Ca3LaRh4Sn8 (space group Cm) was studied in HSE06, where its theoretical band-gap energy equals 0.00 eV.
W (-1.5% uniaxial strain along [111]) was studied in SCAN+rVV10, where its volume equals 15.5 Å3/atom. Experiment gives unstrained W (Im-3m) a volume of 15.85 Å³/atom (298 K, diffraction).